Computed values

formula, space group, case, measured, method, atomic volume [Å³/atom]
AlCuNiTi, "P-6m2, hexagonal", -, -, r2SCAN meta-GGA, 13
Nb4N2PAs, P-6m2, -, -, HSE06 hybrid DFT, 14
CuAu, "P-6m2, hexagonal", -, CuAu (P4/mmm): volume = 14.39 Å³/atom (diffraction), GGA-PBEsol, 14
Ni8W, "I4/mmm, tetragonal", -, -, r2SCAN meta-GGA, 11
CaYIr4, F-43m, +3% biaxial strain in the (001) plane, -, GGA-PBEsol, 18
Mg3HgSe4, R-3m, -, -, GGA-PBEsol, 21
Os2TbSi2, "I4/mmm, tetragonal", -, volume = 16.44 Å³/atom (diffraction), MACE-MPA-0 (machine-learned potential), 17
Cd4PbTe5, "Imm2, orthorhombic", -, -, PET-MAD-S 1.6+D3(BJ) (machine-learned potential), 37
Lu3As2S, "P-3m1, trigonal", -, -, mBEEF, 21
CSe, Pnma, at 0.5 GPa, -, rVV10, 24
Mo3V2, "R-3m, rhombohedral", -, -, GGA-PBEsol, 14
PbLaO2Cl, "P2_1/m, monoclinic", -, -, GGA-PBEsol, 22
NiW, "Cmcm, orthorhombic", -, -, DFT-LDA, 13
Zn4BeSeTe4, "R3m, rhombohedral", -, -, PET-OMAD-S+D3(BJ) (machine-learned potential), 25
AlMo2, "Cmcm, orthorhombic", -, -, r2SCAN meta-GGA, 15
Pd3Zr2Mg, "P4/mmm, tetragonal", -, -, HSE06 hybrid DFT, 18